Simulation summary

Formula & Symmetry & Case & lab value & Theory & Result \\
\hline
InGaO$_{3}$ II & - & - & InGaO3 (β-Ga2O3 type, C2/m): band gap 3.3 eV (approximate) & HSE06 & calculated least direct gap 3.49 eV; calculated band gap with spin-orbit coupling 3.26 eV \\
triclinic SrCeGd$_{11}$Cu$_{3}$O$_{24}$ & P$\bar{1}$ & - & - & HSE06 & volume 13.9 Å³/atom \\
Ge2SeS & Pmc21 & - & Ge2SeS (alloy, Pnma): smallest direct gap 1.38 eV (polarised absorption and photoreflectance), band gap 1.38 eV (polarised absorption and photoreflectance) & HSE06 & calculated least direct gap 1.63 eV; calculated band gap with spin-orbit coupling 1.58 eV; density 4.63 g/cm³; energy above competing phases 63 meV/atom \\
In(IO3)3 & R-3 & - & - & HSE06 & calculated least direct gap 4.59 eV; calculated band gap with spin-orbit coupling 4.50 eV \\
Sc5Pd9ZnSn4 & I-4 & (130) surface & - & r2SCAN & surface energy 1.36 J/m2 \\
tetragonal dinickel boride & I4/mcm & - & volume 8.82 Å³/atom (diffraction) & r2SCAN & volume 8.5 Å³/atom \\
hexagonal manganese mononitride & P6$_{3}$/mmc & - & MnN (θ, tetragonally distorted rocksalt, I4/mmm): ordered moment 3.3 μB (for Mn, 298 K, neutron powder diffraction) & r2SCAN & largest atomic moment 3.66 μB; magnetisation 0.00 T; size of the spin polarisation at Fermi level 0.00 %; lead of parallel spins over the best other order -161 meV per magnetic atom \\
monoclinic CsGdF$_{4}$ & P2$_{1}$/m & - & - & r2SCAN & volume 19.3 Å³/atom \\
tetragonal Y$_{2}$Cu$_{8}$InSn & P$\bar{4}$m2 & (1 1 0)-oriented surface & - & r2SCAN & work function 3.17 eV \\
Sc2TiN3 & I4/mmm & (001) surface & - & r2SCAN & surface energy 1.29 J/m2 \\
monoclinic TlLaSi$_{2}$O$_{6}$ & C2/c & - & - & r2SCAN & formation energy -2.89 eV/atom \\
cubic ZrTaC$_{2}$ & Fd$\bar{3}$m & - & - & r2SCAN & calculated band gap 0.00 eV \\